How well do first-principles methods describe cubic perovskite BaNbO3 (Pm-3m)?

Lattice constant a
- calculated, PBEsol: 4.074 Å
- calculated, PBE: 4.121 Å
- calculated, r2SCAN: 4.099 Å
- expt.: 4.039 Å (diffraction)
- expt.: 4.093 Å (perovskite, second of two samples, powder diffraction)

Volume
- calculated, LDA: 13.28 Å³/atom
- calculated, PBE: 14.05 Å³/atom
- calculated, r2SCAN: 13.78 Å³/atom
- calculated, AM05: 13.65 Å³/atom
- calculated, PBE0: 13.59 Å³/atom
- calculated, TM: 13.78 Å³/atom
- calculated, HSE03+SOC: 13.6 Å³/atom
- calculated, PBEsol: 13.52 Å³/atom
- calculated, SevenNet-0 (machine-learned potential): 14.35 Å³/atom
- calculated, OFR2: 13.57 Å³/atom
- calculated, PET-OMat-S (machine-learned potential): 14.32 Å³/atom
- calculated, HISS: 13.48 Å³/atom
- calculated, HSE06: 13.59 Å³/atom
- calculated, BEEF-vdW: 14.13 Å³/atom
- expt.: 13.18 Å³/atom (diffraction)